{"compound": "6H-Ba3O9Sb2Zn", "method": "r2SCAN, harmonic", "lowest zone-center optical phonon frequency from r2SCAN (imaginary modes shown as negative) [cm^-1]": 40, "r2SCAN maximum zone-center phonon frequency without the nonanalytic correction [cm^-1]": 754, "lowest cell-doubling phonon frequency (r2SCAN, negative if imaginary) [cm^-1]": 27, "frequency of the leading phonon instability in r²SCAN (negative, 0 if no mode is unstable) [cm^-1]": 0, "highest phonon frequency calculated with r2SCAN [cm^-1]": 754, "first moment of the normalized r2SCAN phonon density of states [cm^-1]": 296}
{"compound": "tetragonal MnFe3Al4 intermetallic", "space_group": "I4/mmm, No. 139", "method": "r2SCAN, harmonic", "lowest zone-center optical phonon frequency from r2SCAN (imaginary modes shown as negative) [cm^-1]": -89, "r2SCAN maximum zone-center phonon frequency without the nonanalytic correction [cm^-1]": 400, "lowest cell-doubling phonon frequency (r2SCAN, negative if imaginary) [cm^-1]": -42, "frequency of the leading phonon instability in r²SCAN (negative, 0 if no mode is unstable) [cm^-1]": -89, "highest phonon frequency calculated with r2SCAN [cm^-1]": 400}
{"compound": "Ti3SiN2", "space_group": "P63/mmc", "method": "r2SCAN, harmonic", "lowest zone-center optical phonon frequency from r2SCAN (imaginary modes shown as negative) [cm^-1]": 93, "r2SCAN maximum zone-center phonon frequency without the nonanalytic correction [cm^-1]": 593, "lowest cell-doubling phonon frequency (r2SCAN, negative if imaginary) [cm^-1]": 54, "frequency of the leading phonon instability in r²SCAN (negative, 0 if no mode is unstable) [cm^-1]": 0, "highest phonon frequency calculated with r2SCAN [cm^-1]": 606, "first moment of the normalized r2SCAN phonon density of states [cm^-1]": 361}
{"compound": "hexagonal ZnTe (zinc telluride)", "space_group": "P6_222, No. 180", "lab value": "ZnTe (zinc blende, F-43m): highest zone-centre phonon 177 cm⁻¹ (single crystal, 300 K, off-resonance Raman)", "method": "r2SCAN+rVV10, harmonic", "lowest zone-center optical phonon frequency from r2SCAN (imaginary modes shown as negative) [cm^-1]": 51, "r2SCAN maximum zone-center phonon frequency without the nonanalytic correction [cm^-1]": 198, "lowest cell-doubling phonon frequency (r2SCAN, negative if imaginary) [cm^-1]": 35, "frequency of the leading phonon instability in r²SCAN (negative, 0 if no mode is unstable) [cm^-1]": 0, "highest phonon frequency calculated with r2SCAN [cm^-1]": 206, "first moment of the normalized r2SCAN phonon density of states [cm^-1]": 120}
{"compound": "orthorhombic Y3AgN (yttrium silver nitride)", "space_group": "Imma, No. 74", "method": "r2SCAN, harmonic", "lowest zone-center optical phonon frequency from r2SCAN (imaginary modes shown as negative) [cm^-1]": 30, "r2SCAN maximum zone-center phonon frequency without the nonanalytic correction [cm^-1]": 406, "lowest cell-doubling phonon frequency (r2SCAN, negative if imaginary) [cm^-1]": -8, "frequency of the leading phonon instability in r²SCAN (negative, 0 if no mode is unstable) [cm^-1]": -8, "highest phonon frequency calculated with r2SCAN [cm^-1]": 417}
{"compound": "hexagonal Hf2Al3C4 (hafnium aluminum carbide)", "space_group": "P6_3/mmc, No. 194", "method": "r2SCAN, harmonic", "lowest zone-center optical phonon frequency from r2SCAN (imaginary modes shown as negative) [cm^-1]": 56, "r2SCAN maximum zone-center phonon frequency without the nonanalytic correction [cm^-1]": 815, "lowest cell-doubling phonon frequency (r2SCAN, negative if imaginary) [cm^-1]": -44, "frequency of the leading phonon instability in r²SCAN (negative, 0 if no mode is unstable) [cm^-1]": -44, "highest phonon frequency calculated with r2SCAN [cm^-1]": 843}
{"compound": "Ba2HfTiO6", "space_group": "Fm-3m", "method": "r2SCAN+rVV10, harmonic", "lowest zone-center optical phonon frequency from r2SCAN (imaginary modes shown as negative) [cm^-1]": 126, "r2SCAN maximum zone-center phonon frequency without the nonanalytic correction [cm^-1]": 797, "lowest cell-doubling phonon frequency (r2SCAN, negative if imaginary) [cm^-1]": 93, "frequency of the leading phonon instability in r²SCAN (negative, 0 if no mode is unstable) [cm^-1]": 0, "highest phonon frequency calculated with r2SCAN [cm^-1]": 797, "first moment of the normalized r2SCAN phonon density of states [cm^-1]": 301}
{"compound": "tetragonal As4CdMgSi2", "space_group": "I-4, No. 82", "method": "r2SCAN+rVV10, harmonic", "lowest zone-center optical phonon frequency from r2SCAN (imaginary modes shown as negative) [cm^-1]": 63, "r2SCAN maximum zone-center phonon frequency without the nonanalytic correction [cm^-1]": 394, "lowest cell-doubling phonon frequency (r2SCAN, negative if imaginary) [cm^-1]": 49, "frequency of the leading phonon instability in r²SCAN (negative, 0 if no mode is unstable) [cm^-1]": 0, "highest phonon frequency calculated with r2SCAN [cm^-1]": 420, "first moment of the normalized r2SCAN phonon density of states [cm^-1]": 214}
{"compound": "hexagonal BaAgHg intermetallic", "space_group": "P-6m2, No. 187", "method": "r2SCAN, harmonic", "lowest zone-center optical phonon frequency from r2SCAN (imaginary modes shown as negative) [cm^-1]": 57, "r2SCAN maximum zone-center phonon frequency without the nonanalytic correction [cm^-1]": 108, "lowest cell-doubling phonon frequency (r2SCAN, negative if imaginary) [cm^-1]": 18, "frequency of the leading phonon instability in r²SCAN (negative, 0 if no mode is unstable) [cm^-1]": 0, "highest phonon frequency calculated with r2SCAN [cm^-1]": 118, "first moment of the normalized r2SCAN phonon density of states [cm^-1]": 69}
{"compound": "cubic Ca3ZnO (calcium zinc oxide)", "space_group": "Pm-3m, No. 221", "method": "r2SCAN+rVV10, harmonic", "lowest zone-center optical phonon frequency from r2SCAN (imaginary modes shown as negative) [cm^-1]": 104, "r2SCAN maximum zone-center phonon frequency without the nonanalytic correction [cm^-1]": 294, "lowest cell-doubling phonon frequency (r2SCAN, negative if imaginary) [cm^-1]": -39, "frequency of the leading phonon instability in r²SCAN (negative, 0 if no mode is unstable) [cm^-1]": -39, "highest phonon frequency calculated with r2SCAN [cm^-1]": 350, "wavenumber of the octahedral tilting mode at the r2SCAN level (negative when imaginary) [cm^-1]": -39}
{"compound": "orthorhombic SrNb2O6 (strontium niobium oxide)", "space_group": "Pnma, No. 62", "method": "r2SCAN, harmonic", "lowest zone-center optical phonon frequency from r2SCAN (imaginary modes shown as negative) [cm^-1]": -57, "r2SCAN maximum zone-center phonon frequency without the nonanalytic correction [cm^-1]": 879, "lowest cell-doubling phonon frequency (r2SCAN, negative if imaginary) [cm^-1]": -54, "frequency of the leading phonon instability in r²SCAN (negative, 0 if no mode is unstable) [cm^-1]": -57, "highest phonon frequency calculated with r2SCAN [cm^-1]": 879}
{"compound": "hexagonal ThAg2 intermetallic", "space_group": "P6/mmm, No. 191", "method": "r2SCAN, harmonic", "lowest zone-center optical phonon frequency from r2SCAN (imaginary modes shown as negative) [cm^-1]": 81, "r2SCAN maximum zone-center phonon frequency without the nonanalytic correction [cm^-1]": 154, "lowest cell-doubling phonon frequency (r2SCAN, negative if imaginary) [cm^-1]": 24, "frequency of the leading phonon instability in r²SCAN (negative, 0 if no mode is unstable) [cm^-1]": 0, "highest phonon frequency calculated with r2SCAN [cm^-1]": 162, "first moment of the normalized r2SCAN phonon density of states [cm^-1]": 94}
{"compound": "orthorhombic Ca3Ga3Al intermetallic", "space_group": "Imm2, No. 44", "method": "r2SCAN, harmonic", "lowest zone-center optical phonon frequency from r2SCAN (imaginary modes shown as negative) [cm^-1]": 69, "r2SCAN maximum zone-center phonon frequency without the nonanalytic correction [cm^-1]": 327, "lowest cell-doubling phonon frequency (r2SCAN, negative if imaginary) [cm^-1]": 29, "frequency of the leading phonon instability in r²SCAN (negative, 0 if no mode is unstable) [cm^-1]": 0, "highest phonon frequency calculated with r2SCAN [cm^-1]": 327, "first moment of the normalized r2SCAN phonon density of states [cm^-1]": 152}
{"compound": "triclinic Mg4TiN4 (magnesium titanium nitride)", "space_group": "P-1, No. 2", "method": "r2SCAN, harmonic", "lowest zone-center optical phonon frequency from r2SCAN (imaginary modes shown as negative) [cm^-1]": 167, "r2SCAN maximum zone-center phonon frequency without the nonanalytic correction [cm^-1]": 788, "lowest cell-doubling phonon frequency (r2SCAN, negative if imaginary) [cm^-1]": 74, "frequency of the leading phonon instability in r²SCAN (negative, 0 if no mode is unstable) [cm^-1]": 0, "highest phonon frequency calculated with r2SCAN [cm^-1]": 823, "first moment of the normalized r2SCAN phonon density of states [cm^-1]": 401}
{"compound": "tetragonal Y7ScV8O32 (yttrium scandium vanadium oxide)", "space_group": "I-4, No. 82", "method": "r2SCAN, harmonic", "lowest zone-center optical phonon frequency from r2SCAN (imaginary modes shown as negative) [cm^-1]": 90, "r2SCAN maximum zone-center phonon frequency without the nonanalytic correction [cm^-1]": 865, "lowest cell-doubling phonon frequency (r2SCAN, negative if imaginary) [cm^-1]": 50, "frequency of the leading phonon instability in r²SCAN (negative, 0 if no mode is unstable) [cm^-1]": 0, "highest phonon frequency calculated with r2SCAN [cm^-1]": 919, "first moment of the normalized r2SCAN phonon density of states [cm^-1]": 392}
{"compound": "tetragonal Ti3Cu2 intermetallic", "space_group": "P4/nmm, No. 129", "method": "r2SCAN, harmonic", "lowest zone-center optical phonon frequency from r2SCAN (imaginary modes shown as negative) [cm^-1]": 76, "r2SCAN maximum zone-center phonon frequency without the nonanalytic correction [cm^-1]": 307, "lowest cell-doubling phonon frequency (r2SCAN, negative if imaginary) [cm^-1]": 36, "frequency of the leading phonon instability in r²SCAN (negative, 0 if no mode is unstable) [cm^-1]": 0, "highest phonon frequency calculated with r2SCAN [cm^-1]": 314, "first moment of the normalized r2SCAN phonon density of states [cm^-1]": 191}